According to DFT (LDA), ZrTiNbN3 (Imm2) (-2.25% uniaxial strain along [100]) has a density of states N(E) averaged over approximately EF ± 0.2 eV of 0.409 states/eV per atom.

According to DFT-PBEsol, monoclinic ZnHgMg2S4 (Cm) (on the lattice of Mg2HgZnSe4) has a nearest-neighbor distance averaged over all atoms of 2.509 Å and a S-site bond length averaged over the 4 nearest neighbours of 2.562 Å.

At the GW (G0W0 from PBE) level, orthorhombic SnSiO4 (Cmmm) (+1.6% biaxial strain in the (100) plane, other dimensions held) shows a theoretical Eg (direct) of 3.192 eV.

At the DFT (LDA) level, hexagonal InScZrC (P-6m2) shows a theoretical band gap Eg of 0.00 eV.

According to DFT (LDA), monoclinic PbSrRb2Br6 (P21/c) (-2.4% uniaxial strain along [100]) has a CBM effective mass of 0.36 m_e.

In the lab, GaP (F-43m) shows a shear modulus of 56 GPa (polycrystal, 298 K) and a Young's modulus of 140 GPa. At the vdW-DF-C09 level, hexagonal GaP shows a Voigt–Reuss–Hill shear modulus of 49.11 GPa, a Young's modulus E in the Hill approximation of 122.0 GPa, a c11 of 153.6 GPa, a c12 of 51.35 GPa and a c13 of 31.57 GPa.

According to DFT-r2SCAN, cubic SnCsI3 (-0.8% biaxial strain in the (111) plane) has a theoretical band gap Eg of 0.27 eV.

At the DFT-PBE level, AlTaO4 (R-3m) shows a formation energy from the elements of -2.48 eV per atom.

As measured, HfSiO4 (I41/amd) has a highest zone-centre phonon of 1022 cm⁻¹ (powder, Raman spectroscopy). According to DFT-PBE, orthorhombic HfSiO4 (Cmmm) (remark: without LO-TO splitting) has an ω_max(Γ) of 831 cm-1.

According to DFT-r2SCAN, tetragonal Al3CuCo3Pt (P4mm) (remark: doubtful) has a density of states N(E) averaged over approximately EF ± 0.2 eV of 0.435 states/eV per atom.

At the RPBE level, tetragonal TiHfO4 (I-4m2) (+1.5% biaxial strain in the (110) plane, other dimensions held) shows a theoretical Eg (direct) of 2.324 eV.

At the DFT-PBE level, a 2D sheet of InSbSTe2 (remark: doubtful) shows an ionisation energy of 5.85 eV.

At the DFT-PBEsol level, monoclinic AlSc4YN6 (Pm) (+3.6% shear strain between [001] and [010]) shows a nearest-neighbor distance averaged over all atoms of 2.163 Å, a minimum first-shell distance around Al of 2.096 Å and a maximum first-shell bond length around aluminum of 2.215 Å.

At the DFT-PBEsol level, tetragonal PbTi2Li4SiO10 (P-4m2) (on the lattice of Li4Ti2SiGeO10) shows a CBM effective mass of 2.48 m_e.

According to PET-OMat-S+D3(BJ) (machine-learned potential), monoclinic Al3PAsSb (Cm) has an elastic Debye temperature θD of 367.9 K.

According to MACE-MPA-0 (machine-learned potential), rhombohedral AuCoMg4Li2 (R-3m) has a cell volume per atom of 16.9 Å^3/atom.

According to DFT-PBE, tetragonal Re2Na2AsP (P4mm) has a formation energy from the elements of -0.13 eV per atom.

At the DFT (LDA) level, trigonal ZnCdSSe (P3m1) shows a formation energy from the elements of -0.69 eV per atom.

At the PW91 level, monoclinic NiPtTi2Si4 (Pm) (-0.8% biaxial strain in the (001) plane) shows a density of states N(E) averaged over approximately EF ± 0.2 eV of 0.388 states/eV per atom.

According to PET-OMat-S (machine-learned potential), trigonal MoVSe2Te2 (P3m1) (remark: doubtful: it includes the strain energy of another functional's geometry) has a formation energy from the elements of -0.46 eV per atom.

According to PET-OMat-S (machine-learned potential), tetragonal Co2RhW (P4/mmm) (remark: without LO-TO splitting) has an ω_max(Γ) of 237 cm-1.

According to DFT-r2SCAN, orthorhombic PdPbS2 (Imma) has a lattice parameter a of 6.484 Å, a b-axis length of 11.60 Å, a unit-cell parameter c of 4.761 Å, a volumetric mass density of 7.008 g/cc and a nearest-neighbor distance averaged over all atoms of 2.463 Å.

At the SCAN level, Ba2FeNbO6 (P4/mmm) (remark: not the ground state) shows a density of states N(E) averaged over approximately EF ± 0.2 eV of 0.135 states/eV per atom, a spin polarization near the Fermi level of -47.39 % and a maximum spin magnetic moment on a single atom of 4.002 Bohr magnetons.

At the PBE+D3(BJ) level, WMoS4 (R3m) (+1.5% uniaxial strain along [1-100]) shows an E_strained − E_unstrained of 2.577 meV atom⁻¹ and a uniaxial stress (+ tensile, − compressive) of 3.275 GPa.

At the PET-MAD-S 1.6 (machine-learned potential) level, hexagonal In3La5 (P63/mcm) shows a formation energy from the elements of -0.49 eV per atom.

At the DFT-r2SCAN level, orthorhombic PtPdSi2 (Pmn21) (+2% biaxial strain in the (001) plane) shows a cell volume per atom of 15.3 Å^3/atom.

According to HSE06@PBE, monoclinic AlIn5P6 (Cm) (-1.5% uniaxial strain along [001]) has a theoretical band gap Eg of 1.63 eV.

According to DFT-PBE, SrCaRu2O6 (I-42m) has a density of states N(E) averaged over approximately EF ± 0.2 eV of 0.456 states/eV per atom, a spin polarization near the Fermi level of -45.05 % and a maximum spin magnetic moment on a single atom of 1.337 Bohr magnetons.

At the SevenNet-0 (machine-learned potential) level, rhombohedral Sc2YLaO6 (R32) (remark: without LO-TO splitting) shows an ω_max(Γ) of 659 cm-1.

At the DFT-PBEsol level, cubic NbVAg2O6 (Fm-3m) shows a c44 of 60.92 GPa, a VRH Poisson's ratio of 0.344, an isotropic aggregate VP of 6.837 km s⁻¹, a polycrystalline shear wave velocity of 3.336 km s⁻¹ and an elastic Debye temperature θD of 496.5 K.

According to TPSS, Lu2BiAlO6 (I4/m) (remark: doubtful: it includes the strain energy of another functional's geometry) has a formation energy from the elements of -2.49 eV per atom.

At the RPBE level, rhombohedral AlScN2 (R3m) shows a formation energy from the elements of -1.45 eV per atom.